Computed values

formula & symmetry & case & functional & remark & result & experiment \\
\hline
Cu$_4$Au & I4/mmm, no. 139 & - & PBEsol & - & lowest optical phonon at the zone centre (negative if imaginary) 79.76 cm⁻¹ & - \\
Ti$_2$CaO$_4$ & Cmcm, no. 63 & substitutional bismuth on the calcium site (BiCa), 1-in-6 replacement & GFN1-xTB (tight binding) & - & density of states within about 0.4 eV of the Fermi level 0.981 states/eV per atom & - \\
Hg3ZnSe4 & I-42m & neutral Hg vacancy (site 2 of 2), 32-atom cell, from the pure elements & PET-MAD-S 1.6+D3(BJ) (machine-learned potential) & - & formation energy 1.85 eV & - \\
CaMg2AsSb & P3m1 & neutral Ca-on-Mg antisite (4-fold site), 45-atom cell & HISS & - & calculated widest gap near the Fermi level 1.882 eV; calculated gap between filled and empty levels 1.882 eV & - \\
PbSbO$_2$I & Cmcm, no. 63 & (1 0 0) slab, 8.6 Å thick film & PBEsol & - & calculated smallest direct gap 1.358 eV & bulk PbSbO2I (alloy, I4/mmm): band gap 2.48 eV (UV/Vis diffuse reflectance) \\
Ga2Te2Se & Cc & - & WC & doubtful: it includes the strain energy of another functional's geometry & energy of mixing from Ga2Se3 and Ga2Te3 in the Cc structure 8.363 meV/atom & - \\
Ru$_5$Mo & Amm2, no. 38 & - & r2SCAN & - & lattice constant a 4.302 Å; lattice constant b 2.725 Å; lattice constant c 14.15 Å & - \\
Au$_3$Mn & - & (100)-cut slab, ca. 8 Å thick, outermost gold exchanged for palladium & HSE06 & - & density of states within about 0.2 eV of the Fermi level 0.269 states/eV per atom; spin polarisation near the Fermi level -4.38 %; largest spin moment on one atom 4.607 μB & - \\
VNb$_5$ & C2/m, no. 12 & substitutional tantalum on the niobium site (Ta$_\text{Nb}$) (site 3 of 3), 1-in-20 replacement & r2SCAN & doubtful: it includes the strain energy of another functional's geometry & substitution energy 0.01 eV & - \\
Mo$_2$V$_5$ & C2/m, no. 12 & - & r2SCAN & - & density of states within about 0.2 eV of the Fermi level 1.147 states/eV per atom & - \\
SnAuAs & C2, no. 5 & (1 0 0) slab, 6.7 Å thick film & HISS & - & calculated band gap 0.00 eV & - \\
SrPdZnSn2 & - & (100) film, about 9 Å thick (on the ordered crystal's own axes) & MS-B86bl & doubtful & density of states within about 0.2 eV of the Fermi level 0.526 states/eV per atom & - \\
VNb$_3$ & Fm$\bar{3}$m, no. 225 & - & PBEsol & without LO-TO splitting & highest zone-center phonon 233 cm⁻¹ & - \\
AlGaInAs$_3$ & P3m1, no. 156 & (11$\bar{2}$0) slab, 6.2 Å thick film & MGGAC & - & electron affinity 4.77 eV & - \\
Sc$_8$C$_3$O & R$\bar{3}$m, no. 166 & neutral vacancy on the scandium sublattice (VSc) (next to 2 C and 1 O), periodic cell with 48 atoms & HISS & - & density of states within about 0.4 eV of the Fermi level 0.342 states/eV per atom & - \\
Pt$_2$Ge & Pnma, no. 62 & - & r2SCAN & - & formation energy -0.36 eV per atom & - \\